{"compound": "LiGaS2", "space_group": "Pna21", "system": "(100) face, 16.4 Å film", "method": "PBE+D3(BJ)", "electron affinity [eV]": 3.66}
{"compound": "alpha-TiCl3", "method": "rev-vdW-DF2", "density of states within about 0.2 eV of the Fermi level [states/eV per atom]": 0.679, "spin polarisation near the Fermi level [%]": 99.87, "largest spin moment on one atom [μB]": 0.834}
{"compound": "InGaN2", "space_group": "Cm", "method": "DFT (PBEsol)", "calculated widest gap near the Fermi level [eV]": 0.441, "calculated gap between filled and empty levels [eV]": 0.441, "experiment": "In0.5Ga0.5N (alloy, wurtzite, P63mc): band gap = 1.75 eV (film, 295 K, optical absorption)"}
{"compound": "ordered Sc0.75In0.25N", "space_group": "Cmmm", "system": "C_N (next to 1 In and 5 Sc), 6.25% C", "method": "HSEsol", "calculated widest gap near the Fermi level [eV]": 1.157, "calculated gap between filled and empty levels [eV]": 0.000}
{"compound": "ordered Hf0.5Ti0.5N", "space_group": "Pmmn", "system": "(010) face, 4.4 Å film", "method": "rev-vdW-DF2", "remark": "doubtful: it includes the strain energy of another functional's geometry", "surface energy [J/m2]": 1.85}
{"compound": "IrCuAl4", "space_group": "I422", "method": "PBE+SOC", "density of states within about 0.4 eV of the Fermi level [states/eV per atom]": 0.420}
{"compound": "AgP2VSe6", "space_group": "C2", "system": "two-dimensional structure, 1 layer", "method": "r²SCAN+D3(BJ)", "net moment [μB/atom]": 0.20}
{"compound": "beta-Ga2O3", "space_group": "C2/m", "system": "(100) face, 6.1 Å film", "method": "DFT (PBE)", "ionization energy [eV]": 7.06}